Computed values

With hybrid DFT (HSE06), we obtain for ZnSnF<sub>4</sub> [Cmc2<sub>1</sub>] a calculated E<sub>gap</sub> of 5.25 eV. With DFT (r2SCAN), we obtain for CsCuZrS<sub>3</sub> [Cmcm] a calculated E<sub>gap</sub> of 0.87 eV. Measurements on it find a band gap of 1.42 eV (diffuse reflectance). With r²SCAN+rVV10, we obtain for AcAs [Fm-3m] a calculated E<sub>gap</sub> of 0.29 eV. Calculations on BaW<sub>2</sub>O<sub>4</sub>(AsO<sub>4</sub>)<sub>2</sub> [P2<sub>1</sub>/c] with hybrid DFT (HSE06) yield a calculated E<sub>gap</sub> of 5.01 eV. Calculations on Sn2MoO6 [Cmmm] with hybrid DFT (HSE06) yield a calculated E<sub>gap</sub> of 1.86 eV. With r²SCAN+rVV10, we obtain for LiSnAs [R-3m] a calculated E<sub>gap</sub> of 0.00 eV. With hybrid DFT (HSE06), we obtain for Mg<sub>3</sub>Nb<sub>2</sub>O<sub>8</sub> [I4<sub>1</sub>/a] a calculated E<sub>gap</sub> of 5.27 eV. Calculations on HgCd4O5 [I4/m] with r²SCAN+rVV10 yield a calculated E<sub>gap</sub> of 0.00 eV.